| Formula | Space group | Case | Theory | Remark | Magnetization M [Bohr magnetons per atom] | lab value |
|---|---|---|---|---|---|---|
| Ni3Pd | Fm-3m | - | r2SCAN meta-GGA | - | 0.6 | Ni0.75Pd0.25 (alloy, Fm-3m): saturation moment per atom 0.59 μB |
| CuGaO2 | P3m1 | at 4 GPa | r2SCAN meta-GGA | - | 0.0 | - |
| NaMn$_2$InTe$_4$ | I$\bar{4}$2m | - | PBE+U | - | 0.0 | - |
| MnCa4S5 | P-6m2 | - | DFT (PBE) | - | 0.5 | - |
| VMoS$_2$Se$_2$ | P$\bar{6}$m2 | at the lattice parameters of WMoS$_2$Se$_2$ | PBE+D3(BJ) | - | 0.1 | - |
| TaReS$_4$ | P$\bar{6}$m2 | - | DFT (PBE) | - | 0.0 | - |
| Sr₂SnRuO₆ | C2/m | - | DFT (PBEsol) | - | 0.2 | - |
| CoTiO2Br2 | - | sheet, +1% uniaxial strain in its plane, at right angles to a shortest lattice vector | DFT-LDA | - | 0.5 | - |
| CrOF | - | sheet | HSE06 hybrid DFT | - | 1.0 | - |
| FePtNi | P3m1 | -1% biaxial strain in the (0001) plane | r2SCAN meta-GGA | - | 1.3 | - |
| VMn$_5$P$_4$ | Cmc2$_1$ | - | DFT (PBE) | - | 0.7 | - |
| CoAg$_2$Cu | Pmm2 | at a pressure of 3 GPa | DFT (PBEsol) | - | 0.4 | - |
| YBi2FeO6 | R3 | - | PBE0 | - | 0.5 | - |
| Ba$_2$TiVO$_6$ | P4/mmm | under uniaxial strain of +3% in the [001] direction, other dimensions fixed | DFT (PBEsol) | - | 0.1 | - |
| Fe$_2$Co$_3$Ni$_3$ | P$\bar{4}$m2 | - | DFT (PBE) | - | 1.5 | - |
| Ag$_2$CeYSe$_4$ | C2/m | at the lattice parameters of Na$_2$CeYSe$_4$ | DFT (PBEsol) | - | 0.1 | - |
| Ca$_2$TiCrO$_6$ | P4/mmm | - | DFT (PBEsol) | - | 0.2 | - |
| Er | Fm$\bar{3}$m | -0.8% [001] uniaxial strain | r2SCAN+D4 | - | 2.9 | unstrained Er (P63/mmc): saturation moment per atom 9.1 μB |
| EuO | Fm$\bar{3}$m | +0.5% [111] uniaxial strain | DFT-LDA | - | 3.5 | unstrained EuO (rock salt, Fm-3m): saturation moment per atom 3.5 μB (low-temperature limit) |
| spinel CdCr2Se4 | Fd-3m | +2% uniaxial strain along [111] | RPBE | - | 0.9 | CdCr2Se4 (Fd-3m): net moment 0.857 μB/atom (at a low temperature, by SQUID magnetometry, on a polycrystal) |
| TiReS$_4$ | P$\bar{6}$m2 | at a pressure of 1.5 GPa | DFT (PBEsol) | - | 0.0 | - |
| FeCoO2 | P3m1 | - | DFT (PBE) | - | 1.7 | - |
| MnHgSe$_2$ | Cm | - | r2SCAN+rVV10 | - | 0.0 | - |
| VS$_2$ | - | sheet | r2SCAN meta-GGA | - | 0.3 | - |
| Sr$_2$MgReO$_6$ | Fm$\bar{3}$m | strained +2.4% in shear between [001] and [110] | DFT (PBE) | - | 0.1 | - |
| CsScV$_2$O$_7$ | Pmc2$_1$ | - | r2SCAN meta-GGA | - | 0.0 | - |
| InNiO$_3$ | P4mm | - | DFT (PBE) | not the ground state | 0.1 | - |
| perovskite RbMnF3 | Pm-3m | +2% biaxial strain in the (001) plane | TPSS | - | 0.0 | - |
| Fe$_2$CoPdNi$_4$ | Pmmm | - | DFT-LDA | - | 1.3 | - |
| Fe$_6$CoPt | P4/mmm | biaxially strained by +1.6% in the (100) plane | PW91 | - | 2.3 | - |
| EuAl2Si2 | P-3m1 | on the lattice of CaAl2Si2 | DFT (PBE) | - | 1.4 | unstrained EuAl2Si2 (P-3m1): saturation moment per atom 1.4 μB (single crystal, in a saturating field, 2 K, SQUID magnetisation) |
| InCuNiSn | F$\bar{4}$3m | at the lattice parameters of AuCuNiSn | DFT-LDA | - | 0.0 | - |